Simulation summary

According to DFT (LDA), CuSnAl2S5 (No. 156) has a cell volume per atom of 17.5 Å3/atom.
At the rev-vdW-DF2 level, PHF2 (No. 19) (biaxial ε_∥ = -1%, (001) plane) shows a cell volume per atom of 13.1 Å3/atom.
According to PET-MAD-S 1.6+D3(BJ) (machine-learned potential), ScAlN2 (R-3m) has a cell volume per atom of 9.6 Å3/atom.
According to DFT-PBE, Ba2HfNbO6 (No. 123) has a cell volume per atom of 14.5 Å3/atom.
According to PBE+U, SrMn4CrO7 (No. 36) has a cell volume per atom of 13.5 Å3/atom.
At the MACE-MPA-0+D3(BJ) (machine-learned potential) level, Ce3TiO8 (C2/m) shows a cell volume per atom of 12.3 Å3/atom.
As measured, unstrained Rb4SnO4 (P-1) has a volume of 22.45 Å³/atom (293 K, diffraction). At the WC level, Rb4SnO4 (No. 2) (+2% axial strain in the [100] direction) shows a cell volume per atom of 22.3 Å3/atom.
At the DFT-PBEsol level, AgNiPI (No. 160) shows a cell volume per atom of 19.9 Å3/atom.
At the GFN1-xTB (tight binding) level, In4AlP5 (R3m) (-2% biaxial strain in the (0001) plane) shows a cell volume per atom of 24.8 Å3/atom.
According to MACE-MPA-0 (machine-learned potential), CoPd (No. 166) (-1% axial strain in the [0001] direction) has a cell volume per atom of 13.4 Å3/atom.
At the DFT-PBE level, Li2Sn2O5 (Ccc2) shows a cell volume per atom of 15.8 Å3/atom.
At the PET-OMat-S (machine-learned potential) level, Sc3Ga2N5 (R-3m) shows a cell volume per atom of 10.8 Å3/atom.
According to DFT-r2SCAN, Pt3ZnO6 (No. 65) (+0.5% axial strain in the [100] direction) has a cell volume per atom of 11.3 Å3/atom.
At the rev-vdW-DF2 level, TiNbAlC (P-6m2) (+0.8% biaxial strain in the (0001) plane) shows a cell volume per atom of 14.3 Å3/atom.
According to DFT-PBE, ordered VTa0.5Nb0.5O4 (No. 21) has a cell volume per atom of 12.4 Å3/atom.
At the PET-OMat-S (machine-learned potential) level, Fe4Co3Ni (P4/mmm) (P4/mmm order with 50% unlike pairs) shows a cell volume per atom of 11.5 Å3/atom.